| compound | symmetry | system | lab value | theory | result |
|---|---|---|---|---|---|
| orthorhombic TiTaNbN3 | Imm2, no. 44 | +2.4% biaxial strain in the (010) plane | - | PBEsol | DOS near E_F (about ±0.2 eV) 0.427 states/eV per atom; strain energy per atom 24.83 meV atom⁻¹; mean in-plane normal stress in the tension-positive convention 15.10 GPa |
| orthorhombic Al2GaNAs2 | Immm, no. 71 | at 2 GPa | - | r²SCAN | DOS near E_F (about ±0.2 eV) 0.199 states/eV per atom |
| B2 W0.5Mo0.5 | - | at 6 GPa | - | PBEsol | DOS near E_F (about ±0.2 eV) 0.510 states/eV per atom; mean Fermi velocity ⟨v_F⟩ 6.554 10⁵ m/s; ΔH relative to the CuPt structure type -427.1 meV atom⁻¹ |
| D023 HfAl3 | I4/mmm | +2% uniaxial strain along [001] | - | PBE | DOS near E_F (about ±0.2 eV) 0.262 states/eV per atom |
| rhombohedral CuFeSeTe | R3m, no. 160 | - | - | PBEsol | DOS near E_F (about ±0.2 eV) 0.748 states/eV per atom; mean Fermi velocity ⟨v_F⟩ 3.513 10⁵ m/s; degree of spin polarisation around E_F -27.21 %; maximum local spin moment 2.544 μ_B |
| orthorhombic VWN2 | Pmm2, no. 25 | -2.4% uniaxial strain along [001], other dimensions held | - | PBE | DOS near E_F (about ±0.2 eV) 0.471 states/eV per atom; mean Fermi velocity ⟨v_F⟩ 3.996 10⁵ m/s; strain energy per atom 11.88 meV atom⁻¹; applied uniaxial stress (σ > 0 for tension) -16.52 GPa |
| monoclinic Pd3CoB4 | Pm, no. 6 | - | - | WC | DOS near E_F (about ±0.2 eV) 0.434 states/eV per atom |
| trigonal CSi3 | P3m1, no. 156 | -1% biaxial strain in the (0001) plane | - | r²SCAN+rVV10 | DOS near E_F (about ±0.2 eV) 0.162 states/eV per atom |
| rhombohedral ordered Hf0.5Zr0.5 | R-3m, no. 166 | at 3 GPa | - | rev-vdW-DF2 | DOS near E_F (about ±0.2 eV) 1.437 states/eV per atom; mean Fermi velocity ⟨v_F⟩ 4.815 10⁵ m/s; relative enthalpy ΔH vs. the P-6m2 polymorph 57.31 meV atom⁻¹ |
| orthorhombic CoPtNi | Imm2, no. 44 | -1% biaxial strain in the (001) plane | - | LDA | DOS near E_F (about ±0.2 eV) 1.017 states/eV per atom; mean Fermi velocity ⟨v_F⟩ 3.062 10⁵ m/s; degree of spin polarisation around E_F -60.58 %; maximum local spin moment 1.781 μ_B |
| rock salt zirconium nitride | - | - | - | PBE | DOS near E_F (about ±0.2 eV) 0.337 states/eV per atom; mean Fermi velocity ⟨v_F⟩ 10.11 10⁵ m/s |
| orthorhombic FeCoTe2 | Imm2, no. 44 | - | - | r²SCAN | DOS near E_F (about ±0.2 eV) 0.589 states/eV per atom; degree of spin polarisation around E_F -16.28 %; maximum local spin moment 2.278 μ_B |
| cubic scandium | Fm-3m, no. 225 | - | Sc (P63/mmc): shear modulus 29.1 GPa (CRC handbook value), Young's modulus 74.4 GPa (CRC handbook value) | PBE+SOC | DOS near E_F (about ±0.2 eV) 1.973 states/eV per atom; mean Fermi velocity ⟨v_F⟩ 2.537 10⁵ m/s; Hill shear modulus 22.34 GPa; VRH-averaged elastic modulus E 58.77 GPa; elastic modulus C11 67.76 GPa; elastic modulus C12 45.58 GPa |
| monoclinic ordered PdGe0.25Si0.75 | Pm, no. 6 | -3% biaxial strain in the (010) plane | - | LAK | DOS near E_F (about ±0.2 eV) 0.208 states/eV per atom |
| hexagonal InBN2 | P-6m2, no. 187 | - | - | rev-vdW-DF2 | DOS near E_F (about ±0.2 eV) 0.116 states/eV per atom |
| PtGa2 | Fm-3m | on the lattice of PtSn2 | - | PBEsol | DOS near E_F (about ±0.2 eV) 0.450 states/eV per atom; mean Fermi velocity ⟨v_F⟩ 8.041 10⁵ m/s; Hill shear modulus 16.05 GPa; VRH-averaged elastic modulus E 37.27 GPa; elastic modulus C11 42.57 GPa; elastic modulus C12 6.19 GPa |